Simulation summary

LAK predicts that rhombohedral V₂RuCoSi₂ (vanadium ruthenium cobalt silicide) in R3̄m (-1% biaxial strain parallel to (0001)) has a density of states within about 0.2 eV of the Fermi level of 0.818 states/eV per atom. PBE predicts that fcc Ni (-2.25% strain applied along the [110] axis) has a density of states within about 0.2 eV of the Fermi level of 1.662 states/eV per atom, a mean Fermi velocity of 2.872 10⁵ m/s, a spin polarisation near the Fermi level of -79.51 %, a largest spin moment on one atom of 0.671 μB, an energy relative to the unstrained cell of 5.662 meV/atom and a uniaxial stress, positive in tension of -6.814 GPa. As measured, unstrained Ni (Fm-3m) has an ordered moment of 0.6 μB (for Ni, reduced to saturation at 0 K). PBE+D3(BJ) gives trigonal TaScSe₂Te₂ in P3m1 (under uniaxial strain of +2% in the [112̄0] direction, other dimensions fixed) (remark: doubtful: the k-mesh, or the interpolation on it, may be too coarse) a density of states within about 0.2 eV of the Fermi level of 0.649 states/eV per atom. PBE predicts that orthorhombic GaAlNBi in Pmm2 (remark: doubtful) has a density of states within about 0.2 eV of the Fermi level of 0.356 states/eV per atom.